Calculated properties

Ba1 N2 O2 Si2 (Pbcn) by HSE06 hybrid DFT → calculated band gap 4.43 eV [experimental value: Ba1 N2 O2 Si2 (phase not stated): band gap = 6.6 eV]
Ca1 Li4 O1 (P3m1), (0001) facet by r2SCAN meta-GGA → E_surf 0.25 J/m²
Ir2 Ni3 P3 (I4/mmm) by r2SCAN meta-GGA → shear modulus μ 73 GPa, Young's modulus of elasticity 195 GPa
defect pyrochlore AgSbO3 by HSE06 hybrid DFT → calculated smallest direct gap 2.08 eV [experimental value: optical gap = 2.3 eV (at room temperature, by spectroscopic ellipsometry, on a polished pressed pellet)]
As3 Ni5 (C2/c), (20-1) facet, no spin by r2SCAN meta-GGA → E_surf 0.78 J/m²
O7 Si2 W1 (P4bm) by r2SCAN meta-GGA → net magnetic moment μ 0.00 μB per atom
As1 Rb1 Se2 (P21/c) by r2SCAN meta-GGA → bulk modulus B0 14 GPa
Ru2AsP (P21/m) by r²SCAN+rVV10 → bulk modulus B0 206 GPa